Computed values

TiNb2Ru4Al (R-3m), neutral C interstitial, 32-atom cell, from the pure elements | MS0 (remark: doubtful: it includes the strain energy of another functional's geometry) | defect formation energy 0.89 eV
tetragonal manganese nickel sulfide (Mn5NiS8) (I-4m2) | HISS | maximum atom-resolved spin moment 4.056 μ_B
(110) cubic intermetallic Ba2GaSn6 surface (Fm-3m), t_film = 14.4 Å | PET-OMAD-S (machine-learned potential) | surface energy γ 0.40 J m⁻²
orthorhombic cesium copper selenide (CsCuSe) (Cmcm), (100) face, t_film = 8.2 Å | DFT (LDA) | ionization potential 2.99 eV
VNiGa (I4mm), neutral Ni vacancy, 27-atom cell, from the pure elements | PET-OMat-S (machine-learned potential) | defect formation energy 1.45 eV
tetragonal tin zinc antimonide (SnZn2Sb2) (I4cm), (100) face, t_film = 16.6 Å | HISS | DOS within ~0.2 eV of EF 0.173 states/eV per atom
monoclinic K2AgAuSeS (Cm) | r²SCAN+SOC | effective mass of electrons 0.25 m_0
BSe, Ga substitutional on B in a sheet, 1 out of 32 | DFT-PBEsol | E_vac − E_CBM 2.93 eV
orthorhombic magnesium vanadium oxide (MgVO3) (Cmcm), Ti substitutional on vanadium, 1 out of 6 | DFT-PBEsol | ΔE_sub -1.99 eV
monoclinic potassium yttrium scandium telluride (K2YScTe4) (P2/m), neutral missing Y atom, periodic cell with 32 atoms | r²SCAN0 | calculated energy separation between the highest filled and lowest empty states 0.000 eV | maximum atom-resolved spin moment 0.124 μ_B
rhombohedral Au3TaSe3S (R3m) | DFT-PBEsol | aggregate compressional wave velocity VP 2.760 km/s | transverse sound velocity vt of the polycrystalline aggregate 1.516 km/s | θD^el 168.7 K
tetragonal nickel carbide (Ni2C) (I4/mcm) | DFT (LDA) | DOS within ~0.4 eV of EF 0.544 states/eV per atom
cubic intermetallic Ti12Ir2CuNi (Fm-3) | MACE-MPA-0 (machine-learned potential) | bulk elastic modulus 153 GPa
A15 Mo3Ge | DFT (LDA) | DOS within ~0.4 eV of EF 0.495 states/eV per atom
(001) orthorhombic intermetallic Au5Cu6Zn surface (Immm), t_film = 11.8 Å | DFT-PBEsol | surface energy γ 1.38 J m⁻²
rhombohedral thorium nitride (Th3N4) (R-3m), neutral native N interstitial, periodic cell with 28 atoms | DD-PBE0 | calculated largest eigenvalue gap in the neighborhood of the Fermi level 1.644 eV | calculated energy separation between the highest filled and lowest empty states 0.000 eV | total spin magnetic moment of the cell 1 μ_B | maximum atom-resolved spin moment 0.199 μ_B; vs measured: undoped Th3N4 (R-3m): band gap = 1.7 eV
tetragonal intermetallic Nb2MoGa2 (P4/mbm), neutral H interstitial, 30-atom cell, chemical potentials of the pure elements | DFT-HSE06 (remark: doubtful: it includes the strain energy of another functional's geometry) | defect formation energy -0.41 eV
(110) monoclinic intermetallic Pt3Sn4 surface (C2/m), t_film = 8.0 Å | HISS | calculated band-gap energy 0.00 eV
L12 VRh3 | DFT-r2SCAN | V/N 13.4 Å³ per atom; vs measured: volume = 13.66 Å³/atom (diffraction)
trigonal intermetallic YSc3Zn8 (P3m1), neutral Y on the Zn site (site 4 of 4), 36-atom cell, chemical potentials of the pure elements | DFT-r2SCAN | defect formation energy 1.66 eV
(11-20) rhombohedral ZnIn4P4S surface (R3m), t_film = 6.2 Å | DFT-r2SCAN | ionization potential 5.46 eV
Mg4Au2Sn (R-3m), (0001) surface, 7.7 Å film | WC (remark: doubtful: it includes the strain energy of another functional's geometry) | surface energy γ 0.89 J m⁻²
(110) tetragonal intermetallic Mn3Co5Ni2 surface (P4/mmm), t_film = 5.2 Å | DFT-r2SCAN (remark: not the ground state; doubtful: it includes the strain energy of another functional's geometry) | surface energy γ 1.50 J m⁻²
tetragonal yttrium chromium platinum silicide (Y2CrPt3Si4) (P-4m2) | r²SCAN+rVV10 | DOS within ~0.4 eV of EF 0.343 states/eV per atom | spin polarization around the Fermi energy -1.40 % | maximum atom-resolved spin moment 2.868 μ_B
orthorhombic intermetallic Y4CuSn8 (Pmm2) | DFT-HSE06 (remark: doubtful) | DOS within ~0.4 eV of EF 0.297 states/eV per atom
gamma-Mg2SiO4, Pd substitutional on Si, 1 out of 8 | AM05+U | total spin magnetic moment of the cell 1.999 μ_B | maximum atom-resolved spin moment 1.003 μ_B
monoclinic Ba4Ni4SiGe7 (Cm) | DFT-PBEsol | average nearest-neighbor distance around Ge (CN = 3) 2.496 Å | average nearest-neighbor distance around Si (CN = 3) 2.466 Å
monoclinic Ag6SiGeTe8 (Pm) | PET-OMAD-S (machine-learned potential) | bulk elastic modulus 46 GPa
(100) orthorhombic intermetallic PdAg3 surface (Pmmn), t_film = 9.3 Å | TASK | DOS within ~0.2 eV of EF 0.273 states/eV per atom
monoclinic scandium zirconium oxide (Sc2Zr2O7) (C2/m), (110) face, t_film = 10.6 Å | mTASK (remark: doubtful: the cells may differ in a second way, such as a distortion that only some of them made, so their differences needn't come from the stated change) | calculated band-gap energy 5.59 eV
Cd4ZnS5 (Imm2), (100) surface, 6.1 Å film | DFT-r2SCAN | E_vac − E_CBM 3.87 eV
Nb2PtSi2 (P4/mbm) | rev-vdW-DF2 | DOS within ~0.4 eV of EF 0.559 states/eV per atom